Cs2AgYF6 (P4/mmm) (P4/mmm site ordering, fraction of unlike pairs = 67%) was studied in PBE, where its calculated bandgap equals 2.30 eV.
Experiment gives AlF3 (R-3c) a band gap of 11.0 eV (approximate value). aluminum fluoride (Pm-3m) was studied in HSE06, where its calculated bandgap equals 9.94 eV.
ZrTaTi2Si4 (Pmm2) (at 3 GPa) was studied in revTPSS, where its calculated bandgap equals 0.00 eV.
Within PBEsol, TaNb2CN2 (Imm2) (+3% biaxial strain in the (001) plane, other dimensions held) is found to have a calculated bandgap of 0.00 eV.
Within HSE06@PBE, GeSi2N4 (Pm) ((100) biaxial strain, ε_∥ = +1.5%, ε_⊥ = 0) is found to have a calculated bandgap of 4.60 eV.
TaRu2Al (P4/mmm) ([100]–[001] shear strain: +0.75%) was studied in PBEsol, where its calculated bandgap equals 0.00 eV.
A 2D form of ordered HfTe1.5S1.5 (+2% in-plane biaxial strain) was studied in PBE, where its calculated bandgap equals 0.00 eV.
Cs2PdC2 (P-3m1) (under an applied pressure of 2 GPa) was studied in mBJ, where its calculated bandgap equals 1.97 eV.
Within PBE, SrAl2HfO6 (R32) (under an applied pressure of 1.5 GPa) is found to have a calculated bandgap of 3.69 eV.
A 2D form of GeSb2SeTe3 (+3% in-plane biaxial strain) was studied in PBE, where its calculated bandgap equals 0.00 eV.
SnSi3Ge4 (Amm2) (+1.2% uniaxial strain along [010]) was studied in HSE06, where its calculated bandgap equals 0.52 eV.
Within PBE0, ordered Mg0.75Zn0.25O (P3m1) is found to have a calculated bandgap of 4.66 eV.
In the lab, MgAl2S4 (Pnma) shows a band gap of 4.14 eV (single crystal, 300 K, optical energy gap). magnesium thioaluminate (Fd-3m) was studied in PBEsol, where its calculated bandgap equals 2.41 eV.
Within PBE0, ordered MoS0.5SeTe0.5 (P3m1) (under an applied pressure of 6 GPa) is found to have a calculated bandgap of 1.24 eV.
Within PBE, Cr2SbBi (P-6m2) is found to have a calculated bandgap of 0.00 eV.
ordered NaTa0.5Nb0.5O3 (R3) ((0001) plane strained biaxially by +2%) was studied in PBE, where its calculated bandgap equals 4.16 eV.
Within rSCAN, Ge3SSeTe (P3m1) (same cell size and shape as Sn3SSeTe) is found to have a calculated bandgap of 1.02 eV.
ordered Mg0.5Cd0.25Zn0.25O (P3m1) was studied in PBE0@PBE, where its calculated bandgap equals 3.15 eV.
Pb3Sn2O7 (Cmcm) was studied in PBE0@PBE, where its calculated bandgap equals 3.95 eV.
perovskite sodium zinc fluoride ((001) plane strained biaxially by -1.5%) was studied in r2SCAN+rVV10, where its calculated bandgap equals 4.59 eV.
In the lab, MoWS4 (alloy, P63/mmc) shows a band gap of 1.4 eV (photoluminescence at ambient conditions). MoWS4 (P-6m2) was studied in r2SCAN, where its calculated bandgap equals 0.95 eV.
Within HSE06@PBE, In4P3As (Cm) (-0.5% biaxial strain in the (010) plane) is found to have a calculated bandgap of 1.06 eV.
As measured, unstrained TaAl (phase not stated) has a band gap of 0 eV (metallic, no gap). Within rSCAN, TaAl (P4/mmm) (+2% uniaxial strain along [001], other dimensions held) is found to have a calculated bandgap of 0.00 eV.
Within r2SCAN, Mo4S7Se (Cm) (+1.6% biaxial strain in the (100) plane) is found to have a calculated bandgap of 0.62 eV.